Simulation summary

hexagonal CaPRh (P63/mmc, no. 194) by mTASK => mean density of states in a window of roughly ±0.2 eV centred on E_F 0.564 states/eV per atom
B8 MgTe, (0001) biaxial strain, ε = +0.5% by LDA => computed direct gap E_g,dir 1.592 eV [lab value: unstrained MgTe (F-43m): band gap 3.5 eV (quoted in the Experimental column of Table 1)]
rhombohedral AuS2V (R-3m, no. 166) by SevenNet-l3i5 (machine-learned potential) => volume per atom 17.6 A^3/atom [lab value: AuS2V (P63/mmc): volume 16.49 Å³/atom (diffraction)]
orthorhombic ordered MgS0.2Se0.8 (Immm, no. 71), under 4 GPa by DD-RSH-CAM => computed direct gap E_g,dir 3.181 eV
CuAl2-type Ta2Ni (I4/mcm), +1.5% biaxial strain in the (001) plane by EAM (force field) => volume per atom 15.6 A^3/atom [lab value: unstrained Ta2Ni (I4/mcm): volume 15.55 Å³/atom (diffraction)]
hexagonal ordered CaCuSi0.5Ge0.5 (P-6m2, no. 187) by HISS (remark: doubtful: it relaxed to a cell whose proportions differ from the given one's by over 8%) => volume per atom 20.9 A^3/atom
orthorhombic Au2CuPd6Zn3 (Cmmm, no. 65), under 10 GPa by LDA (VWN) => computed bandgap energy 0.00 eV
orthorhombic BaBi2CaZn (Cmc21, no. 36), (001) biaxial strain, ε = +1% by HSE12 => computed bandgap energy 0.55 eV
monoclinic Ba2IPt (P21/m, no. 11) by PBEsol => polycrystalline transverse sound velocity 1.342 km s⁻¹, Debye temperature (elastic) 136.8 K
tetragonal ordered Mg0.5Hg0.25Zn0.25S (P-4m2, no. 115) by BEEF-vdW => Debye temperature (elastic) 265.4 K
tetragonal OPb (I4/m, no. 87) by HSE06 (remark: doubtful: the k-points may have missed a band edge, or a crossing of bands) => computed bandgap energy 2.09 eV [lab value: OPb (tetragonal, P4/nmm): band gap 1.9 eV (indirect)]
monoclinic AsBGa2InP3 (Cm, no. 8) by MS1 => mixing enthalpy with respect to Cm InGa2BAs4 and Cm InGa2BP4 33.85 meV/atom
rhombohedral Al3MoSc2 (R-3m, no. 166) by PBEsol => ΔH_f -0.41 eV per atom
orthorhombic O3RuSr (Imma, no. 74) by HSE06 => mean density of states in a window of roughly ±0.2 eV centred on E_F 0.175 states/eV per atom, spin polarization ratio near the Fermi energy -100 %, maximum spin magnetic moment on a single atom 1.262 Bohr magnetons [lab value: O3RuSr (Pnma): ordered moment 1.4 μB (for Ru, neutron powder diffraction)]
hexagonal BN (P-6m2, no. 187), [1-100] axis strained uniaxially by -3% by r2SCAN+rVV10 (remark: without LO-TO splitting) => top zone-centre optical mode 1461 cm⁻¹ [lab value: unstrained BN (hexagonal, AA' stacking, P63/mmc): highest zone-centre phonon 1367 cm⁻¹ (infrared spectroscopy)]
Ba2CdH6 (Fm-3m) by HSE06 => volume per atom 15.1 A^3/atom
orthorhombic IrV, [010] axis strained uniaxially by +1.2% by HSE06 => softest optical mode frequency at q = 0 (negative if unstable) 128.0 cm⁻¹
tetragonal MnPb2 (I4/mcm, no. 140), shear strain of +1.5% between the [110] and [001] directions by optB86b-vdW => net magnetization 0.00 μ_B/atom
In2Ga2NSb3 (Cm), at 3 GPa by PBEsol => volume per atom 24.7 A^3/atom
Mg4HgO5 (I4/m) by r²SCAN (remark: doubtful) => direction-averaged hole mass m_h (harmonic mean) 1.834 mₑ
hexagonal B2Ba3O12Ti3 (P-62m, no. 189), (0001) biaxial strain, ε = -0.8% by PBEsol (remark: without LO-TO splitting) => top zone-centre optical mode 1339 cm⁻¹
monoclinic ordered In0.5Al0.25Ga0.25P0.5Sb0.5 (Cm, no. 8) by optB86b-vdW (remark: doubtful: it includes the strain energy of another functional's geometry) => ΔH_f -0.18 eV per atom
monoclinic Cu2HgIn2S4Se (Cm, no. 8) by PBEsol => polycrystalline shear modulus in the Voigt-Reuss-Hill approximation 22.98 GPa, VRH Young's modulus 62.08 GPa, largest normal-mode wavenumber at the simulation cell's Brillouin-zone center 323.2 cm⁻¹, mixing enthalpy with respect to Cm Cu2HgIn2S5 and Cm Cu2HgIn2Se5 4.739 meV/atom, VRH Poisson's ratio 0.350, longitudinal wave velocity of the polycrystalline aggregate 4.186 km s⁻¹
rhombohedral Li4P2Sr (R-3m, no. 166) by PBEsol => softest optical mode frequency at q = 0 (negative if unstable) 118.4 cm⁻¹, orientation-averaged phonon thermal conductivity at 300 K 3.778 W m⁻¹ K⁻¹, κ_ph(300 K) perpendicular to the c axis 4.242 W m⁻¹ K⁻¹, lattice thermal conductivity parallel to c (300 K) 2.851 W m⁻¹ K⁻¹, orientation-averaged phonon thermal conductivity at 300 K for isotopically pure material 3.831 W m⁻¹ K⁻¹